Ca$_4$ZnAl$_2$Si$_3$Te$_2$ (R3m, No. 160) by HSE06 hybrid DFT → volume 24.7 Å3/atom
MgBeNF (R$\bar{3}$m, No. 166) by HSE06 hybrid DFT → calculated smallest valence-to-conduction band separation at the same k-point 5.34 eV
ZnInNS (R3m, No. 160), carriers: electrons by HSE06 with spin-orbit coupling where it matters, over all directions → electron band mass 0.16 m0
CdZnI$_4$ (P$\bar{4}$3n, No. 218), temperature: 300 by Boltzmann equation in r2SCAN → r2SCAN BTE lattice thermal conductivity at 300 K, averaged over x, y and z 0.20 W/(m·K), smallest eigenvalue of the κ$_L$ tensor at 300 K (r2SCAN-BTE) 0.20 W/(m·K), κ$_L$,max/κ$_L$,min at 300 K (r2SCAN, BTE) 1.00, mean phonon Γ/ω (r2SCAN, 300 K) 5.1 %, wave-like tunneling fraction of the lattice thermal conductivity at 300 K calculated with r2SCAN 36 %
9R-BaMnO$_3$ by r2SCAN+U → average linear thermal expansion coefficient at 300 K from r2SCAN+U in the full quasi-harmonic approximation 11.6 ppm/°C, proportion of the positive part of the thermal expansion coefficient α at 300 K cancelled by phonons with Grüneisen parameter γ < 0, from r2SCAN with a Hubbard U correction 0.00 %
GeS (P63mc) by HSEsol → static relative permittivity 7.7; vs expt.: GeS (Pnma): static permittivity 25.1 (along c)
Ge$_2$SbTe$_4$ (R$\bar{3}$m, No. 166) by rev-vdW-DF2 → volume 29.5 Å3/atom
RuBi2Sb2I2 (Cm) by optB86b-vdW → volume 33.1 Å3/atom
Ag2GeTe3 (Cc) by r2SCAN+rVV10 → bulk modulus B$_0$ 35 GPa
MgHf$_2$N$_3$ (P$\bar{3}$m1, No. 164) by r2SCAN meta-GGA → density 10.35 g/cc, atomization energy per atom 6.54 eV/atom, density of states at the Fermi energy 0.156 per eV per atom
Ruddlesden-Popper Sr2TiO4 (I4/mmm) by G₀W₀@r2SCAN (with r2SCAN's spin-orbit coupling added) → calculated G0W0+SOC direct band gap 4.35 eV, calculated minimum direct gap minus fundamental gap from G0W0 with spin-orbit coupling 0.28 eV
BaBiCuSe$_3$ (Pnma, No. 62) by HSE06 hybrid DFT → calculated energy gap 1.48 eV
Ca$_2$Nb$_2$O$_7$ (Cc, No. 9) by r2SCAN meta-GGA → density 4.41 g/cc, E$_{compound}$ − E$_{competing}$ phases 38 meV/atom, atomization energy per atom 6.52 eV/atom; vs expt.: Ca2Nb2O7 (phase not stated): density 4.496 g/cm³ (from XRD lattice parameters)
HfCu$_4$Si$_2$ (201) surface (P4$_2$/mnm, No. 136) by r2SCAN meta-GGA → electron work function 4.60 eV
LiCu$_3$Re$_6$Te$_3$S$_8$ (R$\bar{3}$c, No. 167) by r2SCAN with the gap of HSE06, with independent particles → highest principal refractive index n$_{max}$ (1310 nm) 3.19
PdPb2Bi2 (P4/nmm) by optB86b-vdW → volume 27.1 Å3/atom
LuS (P$\bar{6}$m2, No. 187) by linear response in LDA → largest Stoner product 1.08
RaTaNbSe4 (Pbcm) by r2SCAN's bands fitted to HSE06's (with spin-orbit coupling) → energy gap E$_g$ of the band structure used, at the HSE06+SOC level 0.76 eV
chalcopyrite ZnGeAs$_2$ by Boltzmann equation in r2SCAN → proportion of κ$_L$ due to wave-like phonon tunnelling at 300 K (Boltzmann equation, r2SCAN) 1.23 %, κ$_L$,max/κ$_L$,min at 300 K (r2SCAN, BTE) 1.04, smallest eigenvalue of the κ$_L$ tensor at 300 K (r2SCAN-BTE) 19.28 W/(m·K), mean ratio of phonon line width to phonon frequency at 300 K (DFT-BTE, r2SCAN) 0.69 %, orientationally averaged κ$_{lat}$ at 300 K from r2SCAN 19.5 W/(m·K); vs expt.: thermal conductivity 0.11 W/(cm K), or 11 W/(m K) (300 K)
Zn3CoS4 (P-43m) by HSE06 hybrid DFT → calculated energy gap 3.33 eV
Be$_4$Si$_{11}$H$_{21}$ (P$\bar{1}$, No. 2) by r2SCAN meta-GGA → heat of formation 0.00 eV/atom
AlSi$_2$C$_4$P (I$\bar{4}$2m, No. 121) by HSE06 hybrid DFT → calculated energy gap 2.22 eV
CaV6O16 (Pm) by r2SCAN meta-GGA → elastic shear modulus 32 GPa, tensile modulus 81 GPa
ZrTiNb$_2$O$_6$N$_2$ (P$\bar{1}$, No. 2) by r2SCAN with the gap of HSE06, with independent particles → k$_{film}$(532 nm) 0.00, n (film, λ = 532 nm) 2.75
Ba$_{16}$Ga$_8$TaNb$_7$O$_{48}$ (Fm$\bar{3}$m, No. 225) by r2SCAN meta-GGA → magnetization M 0.00 μB per atom
Hf$_2$B$_2$N (R$\bar{3}$m, No. 166) by DFT (PBEsol) → magnetization M 0.00 μB per atom
TlBaMg$_3$V$_3$O$_{12}$ (C2/c, No. 15) by r2SCAN meta-GGA → density 4.80 g/cc, E$_{compound}$ − E$_{competing}$ phases 51 meV/atom, atomization energy per atom 5.58 eV/atom
YNi4In3O14 (R-3m), temperature: 300, mass of: In, mass: 204.4 by Boltzmann equation in r2SCAN+U, with In's mass set to 204.4 → interband tunnelling share of the lattice thermal conductivity at 300 K (Boltzmann equation, r²SCAN+U, modified mass for one element) 14.41 %, ratio of four-phonon to total scattering for heat-transporting modes at T = 300 K in an r2SCAN+U BTE calculation with the mass of one atomic species altered 18.4 %, κ-weighted median phonon MFP at 300 K with mass substitution on one element (Boltzmann transport, r2SCAN with Hubbard U) 10.4 nm, a-axis phonon thermal conductivity κ$_{ph}$ at T = 300 K (Boltzmann transport, r2SCAN with Hubbard U, one element's mass artificially changed) 3.79 W/(m·K), κ$_{ph}$ along b (300 K, Peierls–Boltzmann equation, r²SCAN+U, mass substitution on one element) 3.79 W/(m·K), κ$_{ph}$ ∥ c (300 K, phonon BTE, r2SCAN+U, mass of one atomic species changed) 4.57 W/(m·K)
4H-ZnS (P6$_3$mc, No. 186), temperature: 300 by HSE06 hybrid DFT → lattice thermal conductivity along the c axis at 300 K (BTE, HSE06) 29.26 W/(m·K); vs expt.: ZnS (phase not stated): thermal conductivity 0.27 W/(cm K) (300 K, pulse method)
spinel MgGa$_2$O$_4$ by r2SCAN meta-GGA → volume 10.4 Å3/atom
SiTe4 (P-4), (201) surface by r2SCAN+rVV10 (remark: perhaps lowered by a distortion) → surface energy per unit area 0.24 J m-2
Y$_3$Au$_3$Sb$_4$ (I$\bar{4}$3d, No. 220), temperature: 600, carriers: holes, doping: 19 by AMSET, without screening, in r2SCAN with spin-orbit coupling → μ$_h$ (AMSET, 600 K) 22 cm² V⁻¹ s⁻¹, S (AMSET, p = 10¹⁹ cm⁻³, T = 600 K) 533 uV/K, peak thermoelectric power factor (PF) for holes calculated with AMSET at 600 K 56.8 μW/(cm K²)